DFT results

Within PBEsol+D3(BJ), MgSiO₃ (Cm, monoclinic) is found to have a calculated smallest direct gap of 1.682 eV. In the lab, MgSiO3 (enstatite, Pbca) shows a band gap of 8.8 eV (300 K, normal-incidence specular reflectance).
Hf₂Ta₃C₅ (R3̄m, rhombohedral) (+0.5% axial strain in the [11̄00] direction) was studied in PBEsol, where its volume equals 11.5 Å³/atom.
NaHZr₂O₅ (Cm, monoclinic) was studied in PBE, where its hole mass (harmonic mean over directions) equals 1.593 m_e.
Hf₂Sn₂PI (P4mm, tetragonal) was studied in PET-OMat-S (machine-learned potential), where its lowest optical phonon at the zone centre (negative if imaginary) equals 56.65 cm⁻¹.
Within revPBE+D3(BJ), GaAl₂As₃ (P3m1, trigonal) is found to have a calculated smallest direct gap of 1.322 eV.
In₂GaAlO₆ (R3, rhombohedral) (-2.4% axial strain in the [11̄00] direction) was studied in MACE-MPA-0 (machine-learned potential), where its volume equals 10.9 Å³/atom.
MgCdZnO₃ (P3m1, trigonal) was studied in PBEsol, where its formation energy equals -1.68 eV/atom.
AgCu₃O₂ (R3̄m, rhombohedral) was studied in r²SCAN+rVV10, where its volume equals 13.9 Å³/atom.
A sheet of InB2N3 (+3% uniaxial strain in its plane, at right angles to a shortest lattice vector) was studied in HSE06, where its calculated smallest direct gap equals 4.279 eV.
Within LAK, hexagonal close-packed Ir ((0001) biaxial strain, ε = +1%) is found to have a density of states within about 0.2 eV of the Fermi level of 1.239 states/eV per atom and a mean in-plane stress, positive in tension of 5.519 GPa.
Within PBEsol, Hf4C3N (R-3m) (+2.4% biaxial strain in the (11-20) plane) is found to have a lattice constant a of 3.292 Å, a lattice constant c of 32.44 Å, a density of 12.73 g/cm³, a mean distance to the nearest neighbour of 2.283 Å, a shortest distance from C to its first shell of neighbours of 2.261 Å and a longest distance from C to its first shell of neighbours of 2.387 Å.
Within PBEsol, ordered Si₀.₂₅Ge₁.₇₅Mo (Pm, monoclinic) ((001) biaxial strain, ε = +4.5%) is found to have a volume of 16.3 Å³/atom.
NbW₃ (Pm3̄m, cubic) was studied in r2SCAN (remark: doubtful: it includes the strain energy of another functional's geometry), where its formation energy equals 0.55 eV/atom.
Within PET-MAD-S 1.6 (machine-learned potential), In₅GaN₅Sb (P3m1, trigonal) is found to have a lowest optical phonon at the zone centre (negative if imaginary) of 17.82 cm⁻¹.
Within SevenNet-0 (machine-learned potential), ordered ZnS₀.₅Se₀.₅ (R3̄m, rhombohedral) is found to have a formation energy of -0.45 eV/atom.
Within SevenNet-0 (machine-learned potential), MgGeSi₂N₄ (I4̄, tetragonal) (remark: doubtful: it relaxed to a cell whose proportions differ from the given one's by over 8%) is found to have a formation energy of -0.74 eV/atom.
Within PBE, MgZnO2 (R-3m) (+3% uniaxial strain along [0001]) (remark: without LO-TO splitting) is found to have a highest zone-center phonon frequency of 508 cm-1.
ordered In₀.₅Sc₀.₅N (P3m1, trigonal) (pressurized to 12 GPa) was studied in PBEsol (remark: doubtful), where its mean electronic relative permittivity equals 7.592.
La₂MnSiO₆ (P1̄, triclinic) was studied in PBE (remark: not the ground state; doubtful), where its mean electron effective mass equals 2.14 m_e.
Ga4Te2SeS (P3m1) was studied in MACE-MPA-0+D3(BJ) (machine-learned potential), where its bulk modulus equals 31 GPa.
Within WC, BeCo₂Ge (Fm3̄m, cubic) is found to have a calculated band gap of 0.00 eV.
ordered InAs₀.₇₅Sb₀.₂₅ (Cm, monoclinic) ((001) biaxial strain, ε = -1%) was studied in PBEsol, where its volume equals 29.5 Å³/atom.
Within LDA, ZB InAs (remark: without LO-TO splitting) is found to have a highest zone-center phonon frequency of 214 cm-1. In the lab, it shows a highest zone-centre phonon of 217.4 cm⁻¹ (zincblende, 300 K, polarized micro-Raman).
Within PET-OMat-S (machine-learned potential), NdB₆ (Pm3̄m, cubic) (remark: not the ground state) is found to have a volume of 10.1 Å³/atom. Experiment gives it a volume of 10.05 Å³/atom (diffraction).